Q: What does PBEsol give for Y$_2$ScMg [P4mm] (remark: without LO-TO splitting)?
A: The top zone-centre optical mode is 226 1/cm.

Task: estimate the rSCAN result for CaAl$_2$Sb$_2$ [R$\bar{3}$m] (remark: doubtful: it includes the strain energy of another functional's geometry).
Answer: formation energy -0.53 eV per atom

Q: What does r²SCAN give for Y$_2$SSe$_2$ [C2/m] (remark: without LO-TO splitting)?
A: The top zone-centre optical mode is 266 1/cm.

Task: estimate the PBEsol+SOC result for Fe$_2$O$_3$ [R$\bar{3}$c].
Answer: total magnetic moment per atom 0.40 μB/atom
Measurements on it find a saturation moment per atom of 0.002 μB (α (hematite), in a saturating field, along perpendicular to [111], weak ferromagnetic moment of canted antiferromagnet).

Task: estimate the HSE06 result for NbRhCo$_2$Ni$_2$ [Imm2] (remark: doubtful: the run may have ended in a false, metastable or unconverged electronic or spin state).
Answer: electronic DOS in a window of about ±0.4 eV centered on the Fermi energy 0.335 states/eV per atom, spin polarization P close to the Fermi level -10.95 %, frequency of the highest optical mode at Γ in the computed cell 407.9 1/cm and maximum spin magnetic moment on a single atom 2.203 μ_B

Task: estimate the r²SCAN result for Mg3ZnCd [Imm2].
Answer: electronic DOS in a window of about ±0.2 eV centered on the Fermi energy 0.281 states/eV per atom

Q: What does PET-OMat-S (machine-learned potential) give for TiIrGe [P$\bar{6}$m2]?
A: The G$_H$ is 67.04 GPa, the Hill-averaged Young's modulus is 179.2 GPa, the C$_{11}$ is 337.0 GPa, the C$_{12}$ is 212.4 GPa, the C$_{13}$ is 76.49 GPa and the C$_{33}$ is 286.1 GPa.

Q: What does DD-RSH-CAM give for MgZnO2 [R3m]?
A: The theoretical E$_g$ (direct) is 5.008 eV.
As measured, MgZnO2 (alloy, P63mc) has a band gap of 4.5 eV (film).

Task: estimate the PBEsol result for Li$_2$TiN$_2$ [P$\bar{3}$m1] (in the Li$_2$HfN$_2$ lattice).
Answer: lowest zone-centre optic mode frequency (negative when imaginary) -160.3 1/cm, relative permittivity ε$_r$ (electronic contribution, averaged over directions) 10.58 and isotropically averaged refractive index n(λ → ∞) 3.253

Q: What does HSE06 give for Y$_2$ScAlO$_6$ [C2/m]?
A: The frequency of the highest optical mode at Γ in the computed cell is 742.2 1/cm.

Q: What does LDA give for InGa4As2Sb3 [Imm2] (+2% biaxial strain in the (001) plane)?
A: The E$_{strained}$ − E$_{unstrained}$ is 5.821 meV atom⁻¹ and the half-trace of the in-plane stress tensor (compression negative) is 1.704 GPa.

Task: estimate the r²SCAN result for CuAlSiO$_4$ [Imma].
Answer: formation energy -2.27 eV per atom

Task: estimate the HSE06 result for Ag5Si [P-62m].
Answer: formation energy 0.13 eV per atom

Task: estimate the Stillinger-Weber (force field) result for wurtzite ZnSe [P63mc] (+1% uniaxial strain along [11-20]).
Answer: cell volume per atom 22.9 Å^3/atom
In the lab, unstrained ZnSe (P63mc) shows a volume of 22.39 Å³/atom (diffraction).

Q: What does PBEsol give for ScMoN$_3$ [Pmc2$_1$]?
A: The formation energy is -0.87 eV per atom.

Task: estimate the PET-MAD-S 1.6 (machine-learned potential) result for Ir2CuAl [P4mm].
Answer: cell volume per atom 13.3 Å^3/atom